Computed values

Task: estimate the r2SCAN+rVV10 result for LiSrScBr6 (P-31c).
Answer: volume 29.8 Å³/atom

Q: What does r2SCAN give for Mg4CuAg (I422, #97)?
A: The volume is 19.1 Å³/atom.

Q: What does r2SCAN give for La2Au (C2/m)?
A: The volume is 30.6 Å³/atom.

Q: What does r2SCAN give for Zr6Rh7Ga16 (Fm-3m, #225)?
A: The volume is 16.1 Å³/atom.

Q: What does r2SCAN+U+rVV10 give for LiTlMoCl6 (C2, #5)?
A: The volume is 26.8 Å³/atom.

Q: What does r2SCAN give for Cu2ScS3 (Cmmm, #65)?
A: The volume is 17.6 Å³/atom.

Q: What does r2SCAN+U give for KCuPO4 (P2_1, #4)?
A: The volume is 14.1 Å³/atom.
As measured, KCuPO4 (P21) has a volume of 14.19 Å³/atom (diffraction).

Task: estimate the r2SCAN result for Ti2FeNi9 (P4/mmm, #123).
Answer: volume 11.2 Å³/atom

Task: estimate the r2SCAN+rVV10 result for Sn2GeTe3 (Immm, #71).
Answer: volume 29.9 Å³/atom

Q: What does r2SCAN give for Ba2Mg6In3 (P-62m, #189)?
A: The volume is 30.5 Å³/atom.

Task: estimate the r2SCAN result for Zr8Fe2Pd (C2/m, #12).
Answer: volume 20.1 Å³/atom

Task: estimate the r2SCAN result for Mg5Ga (P-6m2).
Answer: volume 21.5 Å³/atom

Task: estimate the r2SCAN+rVV10 result for Mg2AuGaSe4 (I-42m, #121).
Answer: volume 25.0 Å³/atom

Task: estimate the r2SCAN+rVV10 result for CsKWS4 (P21/m).
Answer: volume 30.3 Å³/atom

Q: What does r2SCAN give for VPd11 (Cmmm, #65)?
A: The volume is 14.7 Å³/atom.

Task: estimate the r2SCAN+U result for AlNbVO6 (P4_2nm, #102).
Answer: volume 10.1 Å³/atom

Task: estimate the r2SCAN+rVV10 result for Cs2ReBr6 (Fm-3m).
Answer: volume 33.4 Å³/atom

Task: estimate the r2SCAN result for LaAgAl (Imm2, #44).
Answer: volume 24.2 Å³/atom

Q: What does r2SCAN give for ZrZn2Sb (I-4m2)?
A: The volume is 18.6 Å³/atom.

Q: What does r2SCAN give for CrRh6Al5 (Immm)?
A: The volume is 13.3 Å³/atom.

Task: estimate the r2SCAN+U result for Li4Fe3Sb(PO4)4 (P1, #1).
Answer: volume 11.2 Å³/atom

Q: What does r2SCAN give for FrLu3F10 (P3m1, #156)?
A: The volume is 16.8 Å³/atom.

Task: estimate the r2SCAN result for Nb6PtSb (Pm-3, #200).
Answer: volume 17.9 Å³/atom

Q: What does r2SCAN+rVV10 give for C14H34B18CoOS4 (P1, #1)?
A: The volume is 9.4 Å³/atom.

Q: What does r2SCAN give for Sc3Rh2In (P4/mmm, #123)?
A: The volume is 18.6 Å³/atom.

Task: estimate the r2SCAN+rVV10 result for In2CrZr2Se6 (C2/m, #12).
Answer: volume 25.9 Å³/atom

Task: estimate the r2SCAN result for PtZn2 (Cmcm).
Answer: volume 14.1 Å³/atom

Task: estimate the r2SCAN+U result for Cu2Mn2O7 (Fdd2, #43).
Answer: volume 11.7 Å³/atom

Task: estimate the r2SCAN+U result for NiPdO3 (Imm2).
Answer: volume 11.0 Å³/atom

Task: estimate the r2SCAN+U result for NaNi2Mo2O10H3 (C2/m).
Answer: volume 11.0 Å³/atom

Task: estimate the r2SCAN+U result for CeCoO3 (Cmcm, #63).
Answer: volume 11.6 Å³/atom

Q: What does r2SCAN give for Ac2InSbO7 (Imma, #74)?
A: The volume is 15.0 Å³/atom.